Computed values

Crystal & Space group & Case & experiment & Functional & Remark & Result \\
\hline
Ga3Al2As5 & Cm & P substituting for As (site 5 of 5), 1 in 15 & - & PET-MAD-S 1.6+D3(BJ) (machine-learned potential) & - & substitution energy -0.16 eV \\
rhombohedral AsGaInN & #160 & - & - & GGA-PBEsol & - & energy of formation 0.16 eV/atom \\
monoclinic HfS3 & #11 & two-dimensional crystal, 1 monolayer & - & PBE+D3(BJ) & - & mean distance to the nearest neighbour 2.343 Å; height between the outermost atoms 5.886 Å; lattice constant a 3.579 Å; lattice constant b 5.058 Å \\
tetragonal NbO5P & #129 & neutral niobium vacancy, 28-atom supercell & - & GGA-PBE & - & largest shift of a host atom 0.548 Å \\
cubic ordered Sn0.25Ge0.75Se & #221 & - & - & GGA-PBEsol & - & volume 22.9 Å³/atom \\
monoclinic Al2InO8ScZn2 & #12 & - & - & MACE-MPA-0+D3(BJ) (machine-learned potential) & - & transverse speed of sound in a polycrystal 3.883 km/s; elastic Debye temperature 579.9 K \\
orthorhombic As2K2Pd & #63 & - & - & GGA-PBEsol & - & bulk modulus 23 GPa \\
monoclinic MoS3Se3W2 & #8 & - & - & DFT-LDA & doubtful & mean electron mass 0.53 m_e \\
rhombohedral AlAs2In4P3 & #160 & (11-20) slab, 8.2 Å thick film & - & DFT-LDA & - & surface energy 0.71 J/m2 \\
tetragonal CoTa2 & #140 & - & volume 15.49 Å³/atom (diffraction) & MACE-MPA-0 (machine-learned potential) & - & volume 15.6 Å³/atom \\
Li2Ga & Cmcm & (010) surface, 4.7 Å film & - & GGA-PBEsol & - & density of states within about 0.2 eV of the Fermi level 0.514 states/eV per atom \\
1T-Se2Ti & #164 & - & - & PBE+D2 & - & energy of formation -1.13 eV/atom \\
hexagonal GaPTa & #189 & substitutional arsenic impurity at the phosphorus site (next to 3 Ga and 6 Ta), 16.7% As-doped & - & r²SCAN & - & density of states within about 0.4 eV of the Fermi level 0.449 states/eV per atom \\
orthorhombic HfNTi & #65 & (100) slab, 7.0 Å thick film & - & revPBE & doubtful: it includes the strain energy of another functional's geometry & surface energy 2.09 J/m2 \\
TaNbN2 & P-6 & - & - & GGA-PBE & - & density of states within about 0.4 eV of the Fermi level 0.124 states/eV per atom \\
cubic ordered ThAs0.25P0.75 & #229 & - & - & r²SCAN & - & volume 23.0 Å³/atom \\
rhombohedral Bi2GeTe4 & #166 & two-dimensional crystal, 1 monolayer & - & LDA+SOC & - & electron affinity 4.89 eV \\
monoclinic MoW6 & #12 & - & - & EAM (force field) & - & bulk modulus 303 GPa \\
NbFeSb & F-43m & (110) surface, 16.8 Å film & - & r²SCAN & doubtful & surface energy 2.12 J/m2 \\
monoclinic ordered Hf0.5Ti0.5O2 & #13 & - & Hf0.5Ti0.5O2 (orthorhombic, Pbcn): optical gap 3.42 eV (nanostructure, nanocrystalline sputtered film, allowed indirect transition, optical transmission) & GLLB-SC & - & theoretical band gap 5.29 eV \\
monoclinic GeHf2N4 & #11 & - & - & GGA-PBEsol & - & volume 14.5 Å³/atom \\
wurtzite AlAs & - & - & AlAs (zincblende, F-43m): band gap 2.15 eV (300 K, indirect, excitonic gap, photoluminescence) & PW91 & - & theoretical widest gap near the Fermi level 1.683 eV; theoretical gap between filled and empty levels 1.683 eV \\
SrPt2 & Fd-3m & neutral Pt vacancy, 24-atom cell & - & GGA-PBE & - & density of states within about 0.4 eV of the Fermi level 0.555 states/eV per atom \\
tetragonal BiP4SbSn2Sr4 & #107 & - & - & PBE+D3(BJ) & - & energy of formation -0.75 eV/atom \\
HfZr3C2Si2 & Pm & - & - & r²SCAN & doubtful: the cell and its end members may not have kept one structure & energy of mixing from Zr2CSi and Hf2CSi in the Pmc21 structure -0.017 meV/atom \\
monoclinic ordered Sc0.5Al0.5N & #8 & substitutional titanium impurity at the scandium site (site 3 of 3), 1 out of 6 & - & PET-OMat-S+D3(BJ) (machine-learned potential) & - & substitution energy 0.54 eV \\
orthorhombic BaBiPd2Sb & #25 & - & - & GGA-PBE & - & lattice constant a 4.869 Å; lattice constant b 4.878 Å; lattice constant c 10.97 Å \\
trigonal ordered InP0.75Sb0.25 & #156 & - & - & r²SCAN & - & theoretical gap between filled and empty levels 0.000 eV \\
SnSi7 & P3m1 & P substituting for Si (site 1 of 7), 1 in 28 & - & vdW-DF-cx & - & density of states within about 0.4 eV of the Fermi level 0.160 states/eV per atom \\
trigonal AlAs3Ga2 & #156 & - & - & BLYP & - & theoretical gap between filled and empty levels 0.091 eV \\
ZrTiO4 & P2/c & (001) surface, 10.2 Å film & - & rigid-ion Morse (force field) & - & surface energy 1.44 J/m2 \\
L10 CuNi & - & substitutional platinum impurity at the copper site, 1 out of 16 & - & GGA-PBE & - & lattice constant a 2.518 Å; lattice constant c 3.611 Å; mean distance from the doped site to its 12 nearest neighbours 2.562 Å; change in volume per atom 1.223 % \\